Calculations on ordered Hf0.75Zr0.25N (Pm-3m) with PBE yield a mass density of 11.99 g cm⁻³, a mean nearest-neighbour distance of 2.278 angstrom, an a-axis length of 4.555 angstrom and an average nearest-neighbor distance at the 6-coordinate Zr site of 2.278 angstrom.
With rigid-ion Morse (force field), we obtain for ordered Ge0.5Si0.5O2 (Cmmm) (+2% strain applied along the [100] axis) a cell volume per atom of 9.0 A^3/atom.
With PBEsol, we obtain for Hf4AgCu (C2/m) (-2% strain applied along the [001] axis) an electronic density of states near the Fermi level (within about 0.2 eV) of 0.478 states/eV per atom, an energy difference ΔE with respect to the unstrained lattice of 3.083 meV per atom and a uniaxial normal stress (compression negative) of -2.659 GPa.
With PBEsol, we obtain for natroxalate (NaCO2) (-1% strain applied along the [010] axis) a cell volume per atom of 11.8 A^3/atom. When unstrained NaCO2 (P21/c) is measured, the volume is 11.71 Å³/atom (140 K, diffraction).
Calculations on SrSnTi2O6 (Amm2) with SCAN yield a calculated direct gap Eg,dir of 2.363 eV.
With PET-OMat-S+D3(BJ) (machine-learned potential), we obtain for ZrMo2O8 (P-3m1) (biaxially strained by -0.75% in the (0001) plane) an energy difference ΔE with respect to the unstrained lattice of 0.611 meV per atom and a direction-averaged in-plane stress σip (positive for tension) of -0.791 GPa.
Calculations on ordered Ba0.5Ca0.5Sb2 (Pm) (biaxially strained by +0.8% in the (001) plane) with PBEsol yield a cell volume per atom of 30.9 A^3/atom.
With PBEsol, we obtain for LaScO3 (P3m1) an orientationally averaged effective hole mass (harmonic average) of 2.004 mₑ.
With PBE+D3(BJ), we obtain for PbZnO2 (P4/nmm) a lowest zone-center optical phonon frequency (negative if imaginary) of 31.42 1/cm.
With PBEsol, we obtain for fcc Cu (at 1.5 gigapascals) a cell volume per atom of 11.2 A^3/atom. When Cu (Fm-3m) at ambient pressure is measured, the volume is 11.60 Å³/atom (diffraction).
Calculations on HfS (Fm-3m) with PBE yield a mass density of 10.19 g cm⁻³, a mean nearest-neighbour distance of 2.579 angstrom, an a-axis length of 5.158 angstrom and a minimum pair distance r_min around Hf sites of 2.579 angstrom.
With AM05, we obtain for hcp Co (remark: without LO-TO splitting) a maximum zone-center phonon frequency (no LO-TO splitting) of 276 1/cm.